At the DFT-PBEsol level, triclinic ordered SnS₀.₂₅Se₀.₂₅Te₀.₅ (P1̄, #2) shows a calculated bandgap energy of 0.00 eV.
According to DFT-HSE06, hexagonal boron nitride (P6̄m2, #187) has a calculated bandgap energy of 5.65 eV. In the lab, it shows an optical gap of 6.04 eV (deep-UV cryogenic micro-photoluminescence of the exciton).